Calculated properties

Formula; Space group; lab value; Method; Average volume per atom [Å3/atom]
tetragonal MgIr4 intermetallic; I4/m; -; r2SCAN; 14
monoclinic sodium silver bismuth sulfide NaAg2Bi3S6; C2/m; -; r2SCAN; 23
Co2Pt4CuAu; P4mm; -; r2SCAN; 14
tetragonal hafnium manganese germanide HfMn2Ge2; I4/mmm; -; r2SCAN; 15
La4FeGe; P-1; -; r2SCAN; 30
cubic ScCo4Ru intermetallic; F-43m; -; r2SCAN; 13
cubic barium silver iridium oxide Ba2AgIrO6; Fm-3m; -; r2SCAN; 14
rhombohedral nickel palladium antimonide NiPd3Sb8; R-3; -; r2SCAN; 22
rhombohedral BaAu4Ga2Al intermetallic; R-3m; -; r2SCAN; 21
monoclinic lithium manganese chromium oxide Li5Mn2CrO8; C2/m; -; r2SCAN+U; 8
orthorhombic Rb2SrCdBi2 intermetallic; Pmc21; -; r2SCAN+rVV10; 37
trigonal rubidium lithium cadmium fluoride Rb3LiCd2F9; P-3m1; -; r2SCAN; 16
orthorhombic ScRu2SiC; Cmcm; -; r2SCAN; 14
rhombohedral copper nickel tin sulfide Cu2NiSn3S8; R-3m; -; r2SCAN; 20
orthorhombic ordered CuTe0.75S0.25; Pmn21; -; r2SCAN; 23
rhombohedral Zr3Ru4Zn intermetallic; R-3m; -; r2SCAN; 16
monoclinic CuFeI2Cl2; C2; -; r2SCAN+U+rVV10; 30
HfTi2NiPd3As4; Pm; -; r2SCAN; 17
orthorhombic ordered Mg0.5Zn0.5Te; Pmn21; -; r2SCAN+rVV10; 31
hexagonal Tb5Tl3 intermetallic; P63/mcm; volume = 28.78 Å³/atom (diffraction); r2SCAN; 29
monoclinic C10H16Ag2Br4N4; P21/c; volume = 12.67 Å³/atom (291 K, diffraction); r2SCAN+rVV10; 12
cubic Ti6PtIn intermetallic; Pm-3; -; r2SCAN; 17
cubic Fe7Rh intermetallic; Im-3m; -; r2SCAN; 12
Cr7Se8; C2/m; volume = 18.64 Å³/atom (diffraction); r2SCAN; 20
cubic LaRuGa3 intermetallic; Pm-3m; -; r2SCAN; 21
orthorhombic Na7H5O; Cmcm; -; r2SCAN; 14
tetragonal MgAgIn intermetallic; I4mm; -; r2SCAN; 20
Rb2LiNbSe4; Fddd; -; r2SCAN+rVV10; 32
rhombohedral ScInSeS; R3m; -; r2SCAN; 24
rhombohedral barium bismuth gallium oxide Ba2BiGaO6; R-3m; -; r2SCAN; 15
hexagonal Tb6FeBi2 intermetallic; P-62m; -; r2SCAN+rVV10; 28
TiCoNiCu; Pmmm; -; r2SCAN; 12